Calculated properties

WZr2Si2 [P4/mbm] by r²SCAN => electrical resistivity at 300 K 46.0 micro-ohm cm
Al5P2AsSb2 [R3m] by evGW0@r2SCAN => calculated min. direct gap 1.404 eV
zinc-blende CdTe, +3% uniaxial strain along [001], other dimensions held by PBEsol+D3(BJ) => strain-induced change in total energy 3.445 meV/atom, tension-positive uniaxial stress 1.680 GPa
ScGa3O6 [R-3] by evGW0@r2SCAN => calculated min. direct gap 4.820 eV
ZnHgCd2S4 [Pmm2] by PBEsol+D3(BJ)+U => me* 0.10 mₑ
TiCu [Pmma] by rMS-RPBEl => formation energy from the elements -0.12 eV per atom [measured: TiCu (P4/nmm): formation enthalpy -19.2 kJ/mol (powder, high-temperature calorimetry)]
Cu2Pt3 [R-3m] by r2SCAN+D3(BJ) => cell volume per atom 13.7 Å^3/atom
NaRbH2I4 [I222] by HISS => cell volume per atom 36.4 Å^3/atom
AlW2C [P63/mmc] by r2SCAN+SOC => DOS near EF (about ±0.2 eV) 0.661 states/eV per atom
In3AuAs2Te2 [P-4m2], at 6 GPa by r2SCAN+D4+SOC => cell volume per atom 27.9 Å^3/atom
RuTa3N4 [P-6m2] by SCAN => DOS near EF (about ±0.2 eV) 0.446 states/eV per atom
AuCaBaAs [F-43m] by SevenNet-l3i5 (machine-learned potential) => incompressibility 42 GPa
FeRuZrSc [F-43m], -2.25% biaxial strain in the (001) plane by PET-OMat-S (machine-learned potential) (remark: without LO-TO splitting) => highest Γ-point phonon frequency 275 cm^-1
PdK2O2 [Immm] by HSE06@PBE => calculated min. direct gap 3.442 eV
HgAu2GeTe4 [I-42m], +1% uniaxial strain along [100] by PET-MAD-S 1.6 (machine-learned potential) => strain-induced change in total energy 0.164 meV/atom, tension-positive uniaxial stress 0.163 GPa
SnSiSSe3 [P3m1] by optB88-vdW => formation energy from the elements -0.29 eV per atom
ScPdNiIn [F-43m] by optPBE-vdW => stiffness matrix element C44 58.57 GPa, ν_VRH 0.347, longitudinal sound velocity vl (polycrystalline) 4.596 km s⁻¹, S-wave velocity of the polycrystalline material 2.224 km s⁻¹, elastic-constant Debye temperature TD 290.0 K
GaIrZrMg [F-43m] by SG4 => hole effective mass (harmonic mean over directions) 0.542 mₑ, modulus of rigidity (Hill average) 55.03 GPa, Young's modulus (Voigt–Reuss–Hill average) 147.3 GPa, stiffness matrix element C11 180.3 GPa, stiffness matrix element C12 138.2 GPa
Au2LaBaAs2 [P-3m1] by LDA => DOS near EF (about ±0.2 eV) 0.465 states/eV per atom
RbBeP [P63/mmc] by PBEsol (remark: doubtful) => average high-frequency dielectric constant 6.848, average κL at 300 K 12.30 W/(m K), basal-plane (⊥ c) lattice thermal conductivity at T = 300 K 16.35 W/(m K), c-axis lattice thermal conductivity at 300 K 4.209 W/(m K), isotopically pure lattice thermal conductivity κ_pure at 300 K, averaged over x, y and z 12.34 W/(m K), directionally averaged long-wavelength refractive index 2.617
TiHf2Se3S3 [P1], at 3 GPa by TASK => calculated min. direct gap 1.071 eV
Cs2SnCl5I [I4mm] by HSE06 => calculated energy band gap 2.94 eV
Zn2MnBa2P2O2 [I4/mmm], on the lattice of Ba2MnZn2As2O2 by PET-OMat-S (machine-learned potential) (remark: without LO-TO splitting) => highest Γ-point phonon frequency 407 cm^-1
InMnAgTe3 [P1], -1.5% biaxial strain in the (100) plane by r²SCAN => highest Γ-point phonon frequency of the simulation cell 199.3 cm^-1, maximum local spin moment 4.445 μB, strain-induced change in total energy 2.315 meV/atom, average in-plane stress (tensile positive) -0.748 GPa